Calculated properties

monoclinic RbFeSe2 (rubidium iron selenide) [C2/c], -0.8% biaxial strain in the (010) plane
functional: HSE06
calculated bandgap energy: 2.16 eV

hexagonal Pt-Ag compound Pt3Ag [P-6m2]
functional: HISS
calculated bandgap energy: 0.00 eV

tetragonal Sc2TiGaO (scandium titanium gallium oxide) [P4/mmm]
functional: HSE06
calculated bandgap energy: 0.00 eV

HfIn2Al [I-4m2]
functional: HISS
calculated bandgap energy: 0.00 eV

Cu4TiTe4 [I-42m]
functional: DSH
calculated bandgap energy: 1.82 eV

monoclinic SeOF2 [P2_1/m]
functional: vdW-DF3-opt2
calculated bandgap energy: 3.82 eV

α-HgS
functional: evGW0@r2SCAN
calculated bandgap energy: 2.51 eV
experimental value: band gap = 2.0 eV

tetragonal Ir-Pt-Ni-Al compound IrPtNiAl3 [P4mm]
functional: HSE06
calculated bandgap energy: 0.00 eV

tetragonal Zr-Ti-Cu compound ZrTiCu [P4/mmm]
functional: HSE06
calculated bandgap energy: 0.00 eV

Ag2Al2SSe3 [C2], +2.4% uniaxial strain along [100]
functional: HSE12
calculated bandgap energy: 2.80 eV

hexagonal ZnTe [P6_3mc], -1.2% biaxial strain in the (10-10) plane
functional: HSE06
calculated bandgap energy: 2.34 eV
experimental value: ZnTe (P63mc): band gap = 2.3 eV (nanostructure, micro-photoluminescence of single nanowires at room temperature)

wurtzite CdSe
functional: HSE06
calculated bandgap energy: 1.53 eV
experimental value: band gap = 1.73 eV (bulk)

orthorhombic TiNb3B4 (titanium niobium boride) [Pmm2]
functional: optB86b-vdW
calculated bandgap energy: 0.00 eV

cubic Ba2RuInO6 (barium ruthenium indium oxide) [Fm-3m], +1% biaxial strain in the (111) plane
functional: HSE06
remark: not the ground state
calculated bandgap energy: 2.41 eV

hexagonal TaB4 (tantalum boride) [P6_3/mmc]
functional: sX-LDA
calculated bandgap energy: 0.00 eV

K4InI3Br2 [C2/m], +3% uniaxial strain along [010]
functional: LDA
calculated bandgap energy: 2.70 eV

tetragonal ScAg2Si2 (scandium silver silicide) [I4/mmm]
functional: HSE06
calculated bandgap energy: 0.00 eV

hexagonal Pt-Ir-Cu compound PtIr2Cu3 [P-6m2]
functional: r2SCAN+SOC
calculated bandgap energy: 0.00 eV

SnPb3STeSe2 [Pmm2], +2% uniaxial strain along [100], other dimensions held
functional: PBEsol
remark: doubtful: the gap is so narrow that the bands may be crossed or inverted
calculated bandgap energy: 0.07 eV

cubic Mg-Ca compound Mg3Ca [Pm-3m], on the lattice of Mg3Y
functional: HSEsol
calculated bandgap energy: 0.00 eV

orthorhombic Ta3MoC4 (tantalum molybdenum carbide) [Pmmm]
functional: LDA
calculated bandgap energy: 0.00 eV

rhombohedral InGaAl2N4 (indium gallium aluminum nitride) [R-3m], -1% biaxial strain in the (0001) plane
functional: revTPSS
calculated bandgap energy: 2.39 eV

ScGa2N3 [Imm2], on the lattice of ScIn2N3
functional: DD-RSH-CAM
calculated bandgap energy: 2.48 eV

MoCl6 [P-31m], at 2 GPa
functional: PBE0
calculated bandgap energy: 2.43 eV

monoclinic AlGaIn2P3As [Cm]
functional: HSE06
calculated bandgap energy: 1.76 eV

rhombohedral Ba-Au compound BaAu3 [R-3m]
functional: HSE06
calculated bandgap energy: 0.00 eV

rhombohedral CsBaBr3 (cesium barium bromide) [R-3c]
functional: B3LYP
calculated bandgap energy: 5.73 eV

tetragonal Ir-Rh-Al compound Ir4RhAl5 [P4/m]
functional: HSE06
calculated bandgap energy: 0.00 eV

tetragonal Ca2AgInTe4 (calcium silver indium telluride) [I-42m]
functional: PBEsol
calculated bandgap energy: 1.14 eV

rhombohedral SnHfO3 (tin hafnium oxide) [R3m], -3% biaxial strain in the (0001) plane
functional: HSE06
calculated bandgap energy: 3.73 eV

B19 TiPt [Pmma], -1% biaxial strain in the (001) plane
functional: HSE06
calculated bandgap energy: 0.00 eV

rhombohedral SnWS2Se2 [R3m]
functional: HSE06
remark: doubtful
calculated bandgap energy: 0.29 eV